Q: What does DFT-PBE give for wurtzite ZnO(10-10) surface [P63mc] (5.6 Å film)?
A: The electron affinity is 4.20 eV.
Experiment gives it an electron affinity of 4.6 eV ((10-10) face).

Q: What does PBE+D3(BJ) give for CuSbS2(100) surface [Pnma] (12.0 Å film)?
A: The electron affinity is 4.74 eV.
In the lab, CuSbS2 (Pnma) shows an electron affinity of 3.43 eV (XPS).

Q: What does DFT-PBEsol give for HfNbCN [P3m1]?
A: The density of states within about 0.2 eV of the Fermi level is 0.176 states/eV per atom and the mean Fermi velocity is 4.974 10⁵ m/s.

Q: What does DFT-PBEsol give for Al2HfO5 [Cmcm]?
A: The hole mass (harmonic mean over directions) is 1.047 m_e.

Q: What does DFT-PBEsol give for Hg replacing Cd (Hg_Cd) (next to 1 S and 3 Se) in Cd4SSe2Te [P3m1] (1 in 16)?
A: The lattice constant a is 4.333 Å, the lattice constant c is 14.19 Å, the mean distance from the doped site to its 4 nearest neighbours is 2.638 Å and the change in volume per atom is 0.213 %.

Task: estimate the HSE03 result for SiGe3N4O2 [P1].
Answer: calculated band gap 4.37 eV

Task: estimate the PBE+D3(BJ) result for an atomically thin sheet of In5GaTe2Se4 [Cm] (2 layers).
Answer: mean distance to the nearest neighbour 2.665 Å, height between the outermost atoms 14.00 Å and mean spacing of the layers 8.395 Å

Q: What does DFT (r2SCAN) give for hexagonal VB2(11-20) surface (4.5 Å film)?
A: The work function is 5.41 eV.
In the lab, VB2 (P6/mmm) shows a work function of 3.98 eV (extrapolated to 0 K from linear high-temperature dependence).

Task: estimate the DFT (r2SCAN) result for a neutral Cd-site vacancy (V_Cd) in ordered Cd0.25Hg0.75Te [P-43m] (32-atom cell, from the pure elements) (remark: doubtful).
Answer: formation energy 2.12 eV

Q: What does DFT-PBEsol give for ZrGeSi4N8 [Pm] (remark: doubtful: the cell and its end members may not have kept one structure)?
A: The energy of mixing from GeSi2N4 and ZrSi2N4 in the Pm structure is 27.27 meV/atom.

Task: estimate the PBE+D3(BJ) result for SnGe [F-43m] (remark: doubtful).
Answer: density of states within about 0.2 eV of the Fermi level 0.036 states/eV per atom

Q: What does DFT-PBEsol give for Mg2Si2AsP3 [C2]?
A: The formation energy is -0.38 eV/atom.

Q: What does rev-vdW-DF2 give for Bi2Sb2SeTe5 [Pm] (remark: doubtful: the gap is so narrow that the bands may be inverted)?
A: The mean electron effective mass is 0.12 m_e.

Task: estimate the DFT-PBEsol result for Cu replacing Co (Cu_Co) in alpha′-CoFe (1 in 16).
Answer: lattice constant a 2.802 Å, mean distance from the doped site to its 8 nearest neighbours 2.445 Å and change in volume per atom 0.285 %

Task: estimate the MACE-MPA-0 (machine-learned potential) result for YSc2N3 [P4/mmm].
Answer: shear modulus (Hill average) 147.9 GPa, Young's modulus (Hill average) 351.3 GPa, elastic constant C11 387.1 GPa, elastic constant C12 75.58 GPa, elastic constant C13 96.39 GPa and elastic constant C33 377.1 GPa

Q: What does DFT-PBE give for H replacing O (H_O) (site 3 of 6) in Mg2CdZn3O6 [P3m1] (1 in 18)?
A: The calculated widest gap near the Fermi level is 0.506 eV and the calculated gap between filled and empty levels is 0.000 eV.

Q: What does PBEsol+U give for BaSrGaVO6 [F-43m]?
A: The calculated band gap is 1.53 eV.

Task: estimate the MACE-MPA-0 (machine-learned potential) result for Ga4AlPAs4 [Imm2].
Answer: lowest optical phonon at the zone centre (negative if imaginary) 61.47 cm⁻¹

Q: What does DFT-PBEsol give for ScGaO3 [P63/mmc]?
A: The formation energy is -2.80 eV/atom.

Q: What does DFT-PBEsol give for Fe2Co2Ni3Pt [I4mm]?
A: The net magnetic moment is 1.34 μB/atom.

Task: estimate the DFT-PBEsol result for Hf replacing Ti (Hf_Ti) in TiSiO4 [C2] (1 in 6).
Answer: lattice constant a 9.188 Å, lattice constant b 5.200 Å, lattice constant c 9.240 Å, mean distance from the doped site to its 4 nearest neighbours 1.934 Å and change in volume per atom 1.495 %

Task: estimate the DFT (r2SCAN) result for TaSiC2(11-20) surface [R3m] (4.8 Å film).
Answer: density of states within about 0.2 eV of the Fermi level 0.245 states/eV per atom

Task: estimate the DFT (r2SCAN) result for Pb substituting for Bi in a sheet of BiSbSeTe2 (1 in 4) (remark: doubtful).
Answer: net spin moment of the cell 0.982 μB

Task: estimate the PBE+D3(BJ) result for Br replacing I (Br_I) in SbSeI [Pnma] (1 in 8).
Answer: lattice constant a 8.608 Å, lattice constant b 4.095 Å, lattice constant c 10.36 Å, mean distance from the doped site to its 2 nearest neighbours 2.978 Å and change in volume per atom -0.901 %

Task: estimate the DFT-PBE result for CsCl-type LiAg(110) surface [Pm-3m] (17.6 Å film).
Answer: work function 3.42 eV

Q: What does AM05 give for P substituting for C in Si2CGe [R3m] (1 in 7)?
A: The density of states within about 0.4 eV of the Fermi level is 0.226 states/eV per atom.

Q: What does DFT (r2SCAN) give for LaYO3(001) surface [C2/m] (22.9 Å film)?
A: The surface energy is 0.84 J/m2.

Q: What does HSE06@PBE give for InGaPAs(11-20) surface [R3m] (8.3 Å film)?
A: The ionization energy is 5.48 eV.

Q: What does DFT-PBEsol give for the (10-10) surface of FeBC [P63mc] (9.4 Å film) (remark: doubtful: the cells may differ in a second way, such as a distortion that only some of them made, so their differences needn't come from the stated change)?
A: The density of states within about 0.2 eV of the Fermi level is 0.520 states/eV per atom, the spin polarisation near the Fermi level is -46.18 % and the largest spin moment on one atom is 2.575 μB.

Q: What does DFT-PBE give for zircon-type HfSiO4(110) surface (4.7 Å film)?
A: The surface energy is 1.19 J/m2.

Task: estimate the DFT-PBE result for face-centered cubic Pd(111) surface (4.5 Å film) (remark: doubtful).
Answer: density of states within about 0.2 eV of the Fermi level 2.427 states/eV per atom

Q: What does DFT-PBEsol give for a (110) film of AuCu (about 10 Å thick, with Zn for the outermost Au) (remark: doubtful)?
A: The density of states within about 0.2 eV of the Fermi level is 0.391 states/eV per atom.